Simulation summary

According to PET-OMat-S (machine-learned potential), CoFeSi<sub>2</sub>Sr (1 0 0) (No. 119) (7.9 Å thick) has a surface formation energy of 1.5 J/m^2.
At the hybrid DFT (HSE06) level, HfTiVSi2Ge (Pmmn) shows a volume of 15 Å3/atom.
At the BLYP level, Nb substituting for Sc in ScZrRuIr (F-43m) (1 in 8) (remark: doubtful: it includes the strain energy of another functional's geometry) shows a ΔE<sub>sub</sub> of 1.9 eV.
According to DFT (PBEsol), the (100) surface of Pt2Au (I4/mmm) (4.2 Å film) has a D(E) averaged from about 0.2 eV below to about 0.2 eV above E<sub>F</sub> of 1.649 states/eV per atom.
According to hybrid DFT (HSE06), a (110) film of MgTaPt2 (about 12 Å thick, with In for the outermost Mg) (remark: doubtful) has a D(E) averaged from about 0.2 eV below to about 0.2 eV above E<sub>F</sub> of 0.378 states/eV per atom.
At the DFT (PBEsol) level, substitutional cadmium on the gold site (CdAu) in Au<sub>2</sub>In<sub>3</sub>PtSc<sub>3</sub> (No. 157) (1 of 6 replaced) shows a ΔE<sub>sub</sub> of 1.2 eV.
According to PBEsol+DMFT, the (110) surface of Zr3Fe2Ir (P4/mmm) (4.5 Å film) has a maximum dynamically screened moment of a d shell in the paramagnetic state of 0.924 μ_B, a largest instantaneous d-shell magnetic moment of 1.970 μ_B and a quasiparticle mass enhancement of 1.719.
According to HSE03, a neutral vacancy on the gold sublattice (VAu) (site 3 of 3) in Au<sub>5</sub>In<sub>2</sub>Pd (No. 55) (32-atom supercell) has a D(E) averaged from about 0.4 eV below to about 0.4 eV above E<sub>F</sub> of 0.293 states/eV per atom.
According to DFT (PBEsol), Al<sub>2</sub>C<sub>2</sub>MoNb<sub>3</sub> (No. 156) has a formation enthalpy of -0.5 eV atom⁻¹.
At the hybrid DFT (HSE06) level, substitutional gold on the copper site (AuCu) in CuHf<sub>4</sub>Rh (No. 123) (1 of 4 replaced) shows a ΔE<sub>sub</sub> of -1.0 eV.
According to r2SCAN+rVV10, a neutral vacancy on the sulfur sublattice (VS) in ordered MoS<sub>0.5</sub>Se<sub>1.5</sub> (No. 25) (48-atom supercell) has an average outward displacement of the defect's nearest neighbors of -0.019 angstrom and a maximum displacement of a host atom from its unrelaxed position of 0.076 angstrom.
According to hybrid DFT (HSE06), CaRb<sub>2</sub>Se<sub>4</sub>Sn<sub>2</sub> (1 0 0) (No. 12) (7.7 Å thick) has an electron affinity χ of 2.8 eV.
According to DFT (PBEsol), substitutional phosphorus on the oxygen site (PO) in spinel Cu<sub>2</sub>GeO<sub>4</sub> (No. 141) (1 of 16 replaced) (remark: doubtful: it relaxed to a cell whose proportions differ from the given one's by over 8%) has a net μ<sub>spin</sub> per cell of 0.234 μ_B and a largest atomic spin magnetic moment of 0.539 μ_B.
According to hybrid DFT (HSE06), Mo<sub>4</sub>RhV<sub>5</sub> (1 0 1) (No. 123) (11.9 Å thick) has a calculated VBM–CBM gap of 0.0 eV.
According to HISS+SOC, AsCa<sub>2</sub>I (11-20) (No. 166) (4.3 Å thick) has an ionisation energy of 4.5 eV.
At the SG4 level, neutral silver on the tin site (AgSn) (5-fold site) in Ag<sub>4</sub>Ba<sub>2</sub>BiSn<sub>3</sub> (No. 115) (30-atom supercell) shows a D(E) averaged from about 0.4 eV below to about 0.4 eV above E<sub>F</sub> of 0.456 states/eV per atom.
At the PBEsol+SOC level, the (110) surface of L21 DyAu2In (t_film = 4.9 Å) (remark: doubtful) shows a D(E) averaged from about 0.2 eV below to about 0.2 eV above E<sub>F</sub> of 1.854 states/eV per atom.
According to HSEsol, AgAlSe<sub>2</sub> (1 0 1) (No. 84) (4.3 Å thick) has a calculated min. direct gap of 3.252 eV. Measurements on bulk AgAlSe2 (chalcopyrite, I-42d) find a band gap of 2.55 eV.
According to DFT (r2SCAN), neutral fluorine at an interstitial site (F<sub>i</sub>) in AlAs<sub>7</sub>Ga<sub>6</sub> (No. 5) (56-atom supercell) has a maximum displacement of a host atom from its unrelaxed position of 0.413 angstrom.
At the DFT (PBEsol) level, a (010) slab of Au<sub>2</sub>Y<sub>3</sub>Zn<sub>3</sub> (slab thickness of about 10 Å, surface indexed in the ordered cell) shows a D(E) averaged from about 0.2 eV below to about 0.2 eV above E<sub>F</sub> of 0.901 states/eV per atom.
At the DFT (PBEsol) level, BaHo<sub>2</sub>O<sub>5</sub>Pd (1 0 1) (No. 127) (4.3 Å thick) shows an ionisation energy of 3.5 eV.
According to BEEF-vdW, ordered CdS<sub>0.75</sub>Se<sub>0.25</sub> (0 1 0) (No. 12) (7.7 Å thick) has an ionisation energy of 5.4 eV.
At the hybrid DFT (HSE06) level, a (110) film of MgNbCo2 (about 11 Å thick, with Ag for the outermost Mg) shows an E<sub>vac</sub> − E<sub>F</sub> of 4.7 eV.
At the DFT-LDA level, a neutral In vacancy in SrInBi2 (P4/mmm) (32-atom cell) shows a D(E) averaged from about 0.4 eV below to about 0.4 eV above E<sub>F</sub> of 0.498 states/eV per atom.
According to DFT (r2SCAN), neutral scandium on the lanthanum site (ScLa) in LaO<sub>4</sub>Sc<sub>2</sub> (No. 227) (56-atom supercell) has an average outward displacement of the defect's nearest neighbors of -0.233 angstrom and a maximum displacement of a host atom from its unrelaxed position of 0.233 angstrom.
At the DFT (r2SCAN) level, a (110) slab of CHfSiZr (thickness: approx. 12 Å, indexing: ordered cell, substitution: Al for outermost Si) shows a D(E) averaged from about 0.2 eV below to about 0.2 eV above E<sub>F</sub> of 0.453 states/eV per atom.
At the DFT (r2SCAN) level, Rb2SnI6 (P21/c) shows an average nearest-neighbor distance around Rb (CN = 8) of 3.877 angstrom.
According to HISS, Ag substituting for Rh (site 1 of 2) in Rh2CoAl4 (P4/mmm) (1 in 8) has a D(E) averaged from about 0.4 eV below to about 0.4 eV above E<sub>F</sub> of 0.275 states/eV per atom.
At the hybrid DFT (HSE06) level, SrBi2O6 (P-31m) shows a unit cell dimension a of 5.541 angstrom and a lattice constant c of 5.393 angstrom. When it is measured, a = 5.541, c = 5.34 Å (diffraction).
According to rev-vdW-DF2, BaCu<sub>2</sub>Si (0 1 0) (No. 59) (13.1 Å thick) has a calculated VBM–CBM gap of 0.0 eV.
According to HSE06@PBE, ordered Ge<sub>0.5</sub>Si<sub>0.5</sub>O<sub>2</sub> (No. 109) has a calculated VBM–CBM gap of 5.0 eV.
At the PET-OMat-S (machine-learned potential) level, CuFeHf<sub>2</sub> (1 1 0) (No. 225) (8.9 Å thick) shows a surface formation energy of 1.6 J/m^2.